cubic CaLiSb (F-43m, cubic) by r2SCAN -> compression modulus 32 GPa
tetragonal Co5Fe2Si (P4/mmm, tetragonal) by r2SCAN -> modulus of rigidity (G) 100 GPa, Young's modulus E 259 GPa
Ca6FeSb2 (P-62m) by r2SCAN -> ρ 3.19 g/cm^3, E_compound − E_competing phases 172 meV per atom, E_coh per atom 3.01 eV/atom, DOS at the Fermi level 0.12 per eV per atom
trigonal AlCoFe4 (02-21) (P3m1, trigonal) by r2SCAN -> E_surf 2.6 J m-2
β-sodium disulfide by r2SCAN+rVV10 -> formation energy per atom -1.0 eV/atom [expt.: formation enthalpy = -398 kJ/mol (powder, 298.15 K, experimental value quoted from the National Bureau of Standards tables)]
orthorhombic Cl3LiSr (Pnma, orthorhombic) by r2SCAN -> formation energy per atom -2.5 eV/atom
pyrochlore Lu2O7V2, u: 2.7, bands: r2scan, kelvin: 600 by r2SCAN+DMFT on the frontier bands at 600 K with U = 2.7 eV -> instantaneous local magnetic moment along one axis from DMFT on the frontier bands 1 μ_B
rhombohedral ErRbS2 (R-3m, rhombohedral) by a fit to the RPA's screening (on r2SCAN's bands) -> range-separation parameter μ 1.25 Å⁻¹
orthorhombic In7La3Ni2 (Cmmm, orthorhombic) by r2SCAN -> atomic volume 25 Å^3/atom
rhombohedral Sb2Se2Te (R-3m, rhombohedral) by r2SCAN+rVV10 -> ρ 6.07 g/cm^3, E_compound − E_competing phases 47 meV per atom, E_coh per atom 2.89 eV/atom
rhombohedral CaSb2Te4 (R-3m, rhombohedral) by r2SCAN+rVV10 -> atomic volume 33 Å^3/atom
B3 aluminum arsenide by r2SCAN -> modulus of rigidity (G) 45 GPa, Young's modulus E 113 GPa [expt.: shear modulus = 44 GPa, Young's modulus = 116 GPa]
tetragonal Ba2Cu2La2O11Ti2 (P4/mmm, tetragonal) by r2SCAN+U -> atomic volume 13 Å^3/atom
CsY3Cu2Te6 (C2/m) by AMSET (on r2SCAN's bands) -> μ_n in the cell 19.4 cm²/(V s), μ_h in the photovoltaic cell 37.0 cm²/(V s)
spinel LiTi2O4 (Fd-3m) by r2SCAN (remark: the magnetic order is undecided) -> total magnetic moment per atom 0.1 μB/atom
rock-salt titanium nitride by r2SCAN -> ρ 5.42 g/cm^3, E_compound − E_competing phases -66 meV per atom, E_coh per atom 6.67 eV/atom, DOS at the Fermi level 0.41 per eV per atom [expt.: density = 5.43 g/cm³ (theoretical (fully dense) value), cohesive energy = 305 kcal/mol, or 6.61 eV per atom]
orthorhombic ordered CaSiAs0.5P1.5 (Cmm2, orthorhombic) by r2SCAN -> calculated band gap 0.0 eV
NaAgS5 (P2/c) by r2SCAN (remark: the crystal is unstable) -> energy to release solid elemental sulfur -0.30 eV per S atom
orthorhombic BaIn6 (Cmmm, orthorhombic) by r2SCAN -> atomic volume 30 Å^3/atom
TiGeO4 (Cmmm), temperature: 300, carriers: electrons, doping: 19 by r2SCAN -> effective phonon energy for polar optical scattering 80 meV, longitudinal elastic constant supplied to AMSET 412 GPa
orthorhombic Al2S2Se2Zn (Imma, orthorhombic) by r2SCAN -> compression modulus 84 GPa
orthorhombic AlSnV4 (Cmmm, orthorhombic) by r2SCAN -> ρ 6.32 g/cm^3, E_compound − E_competing phases 31 meV per atom, E_coh per atom 4.45 eV/atom, DOS at the Fermi level 0.82 per eV per atom
triclinic O10Sn4Ti (P-1, triclinic) by r2SCAN -> modulus of rigidity (G) 102 GPa, Young's modulus E 264 GPa
tetragonal Ga4ScTi2 (112) (I4/mmm, tetragonal) by r2SCAN -> workfunction 4.1 eV
Fe5Si3 (P63/mcm) by r2SCAN -> largest atom-resolved magnetic moment 2.45 μ_B, saturation magnetisation μ_0M_s 0.00 T, magnitude of the spin polarization at the Fermi level 0.00 %, lowest energy among non-FM spin configurations, referenced to FM -11 meV per magnetic atom [expt.: ordered moment = 1.55 μB (Mn5Si3 type, for Fe, other of two inequivalent Fe sites), saturation magnetisation = 0.75 T]
monoclinic Co4Fe5Ge (C2/m, monoclinic) by r2SCAN -> total magnetic moment per atom 2.1 μB/atom
cubic Ge6Pd7Sc4 (Im-3m, cubic) by r2SCAN -> calculated band gap 0.0 eV
CsCl-type RuZr by r2SCAN -> modulus of rigidity (G) 89 GPa, Young's modulus E 231 GPa
cubic NbRhSb (F-43m, cubic) by r2SCAN -> largest atom-resolved magnetic moment 0.69 μ_B, saturation magnetisation μ_0M_s 0.19 T, magnitude of the spin polarization at the Fermi level 85 %, lowest energy among non-FM spin configurations, referenced to FM 49 meV per magnetic atom
orthorhombic Cu2S2Se2SnZn (Fmm2, orthorhombic) by r2SCAN -> ρ 5.17 g/cm^3, E_compound − E_competing phases 21 meV per atom, E_coh per atom 3.45 eV/atom
Pb3GeTe4 (Pm-3m) by r2SCAN+rVV10 -> ρ 7.70 g/cm^3, E_compound − E_competing phases 64 meV per atom, E_coh per atom 3.24 eV/atom
TiVN (P4/nmm) by the RPA on formation and cohesion (on r2SCAN's orbitals) (remark: from hcp Ti) -> formation energy E_f at the RPA level -1.21 eV/atom